First-principles data

Compound, Symmetry, System, Functional, Remark, Result, expt.
cubic magnesium dioxide, -, -, GW (G0W0 from HSE06), -, computed minimum direct energy gap 8.571 eV, "MgO2 (Pa-3): optical gap 4.41 eV (nanostructure, UV-Vis absorption)"
W3MoS3Se5, "P3m1, trigonal", "+2% biaxial strain in the (0001) plane, other dimensions held", HSE06+D3(BJ), -, computed minimum direct energy gap 1.067 eV, -
Rb3RhH6, "Fm-3m, cubic", -, WC, -, computed minimum direct energy gap 3.009 eV, -
Cu2HgSnS4, "I-42m, tetragonal", +2% uniaxial strain along [110], HISS, -, computed minimum direct energy gap 1.286 eV; total energy per atom referenced to zero strain 2.216 meV atom⁻¹; applied uniaxial stress (σ > 0 for tension) 1.709 GPa, "unstrained Cu2HgSnS4 (I-42m): band gap 0.83 eV (powder, UV/Vis/NIR diffuse reflectance)"
Zn2CdHgS3Se, "Amm2, orthorhombic", -, DFT (LDA), -, computed minimum direct energy gap 0.685 eV, -
hexagonal chromium disilicide, -, at 10 GPa, evGW@r²SCAN, -, computed minimum direct energy gap 0.902 eV, CrSi2 (P6222) at ambient pressure: smallest direct gap 0.67 eV (optical absorption)
PbHg2MgTe4, "I-4, tetragonal", on the lattice of CdHg2MgTe4, DFT-HSE06, -, computed minimum direct energy gap 1.986 eV, -
MgLu2HfO6, "R-3, rhombohedral", -, DFT-PBEsol, doubtful: two programs disagree under PBEsol, computed minimum direct energy gap 4.329 eV, -
half-Heusler TaPtGa, -, -1% uniaxial strain along [110], DD-RSH-CAM, -, computed minimum direct energy gap 1.033 eV, -
Ca2SiGeO6, Pmc21, -, evGW@r²SCAN, -, computed minimum direct energy gap 7.321 eV, -
InP (indium monophosphide), "P42/mnm, tetragonal", -, M06-2X, -, computed minimum direct energy gap 3.854 eV, InP (F-43m): band gap 1.35 eV (300 K)
Y3Sc2GaN6, "C2/m, monoclinic", on the lattice of Y3Sc2InN6, DFT-HSE06, -, computed minimum direct energy gap 1.571 eV, -
fluorite ceric oxide, -, +0.75% uniaxial strain along [001], DFT-HSE06, -, computed minimum direct energy gap 3.626 eV, "unstrained CeO2 (cubic fluorite, Fm-3m): smallest direct gap 3.27 eV (powder, UV-vis absorption)"
MgSnN2, I-42d, -2% uniaxial strain along [100], DSH, -, computed minimum direct energy gap 2.414 eV, "unstrained MgSnN2 (alloy, Fm-3m): band gap 2.3 eV"
Ga2In2As2PSb, "P2, monoclinic", -, DFT-r2SCAN, doubtful: the gap is so narrow that the bands may be crossed or inverted, computed minimum direct energy gap 0.090 eV, -
NaInO2 (sodium indate), "R3m, rhombohedral", -, HSEsol, -, computed minimum direct energy gap 3.467 eV, "NaInO2 (rhombohedral delafossite, R-3m): band gap 3.9 eV (powder, diffuse reflectance spectroscopy)"